Computed values

Formula & Space group & System & Method & Result & experiment \\
\hline
tetragonal CoFe$_{2}$Ge & P4/mmm & - & r²SCAN & average DOS within approximately ±0.4 eV of the Fermi level 0.659 states/eV per atom; electron spin polarization in an energy window around E$_{F}$ -44.13 %; largest single-site spin moment (m$_{max}$) 2.892 μ_B & - \\
tetragonal Ni$_{4}$Ta$_{3}$(100) surface & I4/mmm & d$_{slab}$ = 7.8 Å & SOGGA & WF 4.1 eV & - \\
monoclinic SnKFBr$_{2}$ & P2$_{1}$/m & isolated sheet, 1-layer-thick film & HSE12s & calculated direct gap E$_{g}$,dir 4.071 eV & - \\
orthorhombic PbCsBr$_{3}$(100) surface & Cmcm & d$_{slab}$ = 8.9 Å & PBEsol & VBM depth below vacuum 5.6 eV & PbCsBr3 (Pnma): ionisation energy 5.8 eV (film) \\